Computed values

Q: What does hybrid DFT (HSE06) give for CaSnZn2O4 (calcium tin zinc oxide) in Pmm2, #25?
A: The computed Eg is 2.31 eV.

Task: estimate the DFT-PBEsol result for Mn3Si4 (manganese silicide) in I4/mmm, #139 (spins alternating (110) planes).
Answer: ρ 6.057 g/cc and average nearest-neighbour interatomic distance 2.362 angstrom

Task: estimate the LDA+SOC result for UReB3 (uranium rhenium boride) in P6_3/mmc, #194.
Answer: volume per atom 11.0 Å^3/atom
When it is measured, the volume is 11.40 Å³/atom (diffraction).

Task: estimate the SevenNet-l3i5 (machine-learned potential) result for Cd2STe in R3m (R3m order with 38% unlike pairs).
Answer: total energy minus that of the R3m configuration in which 25% of pairs are unlike 1.049 meV/atom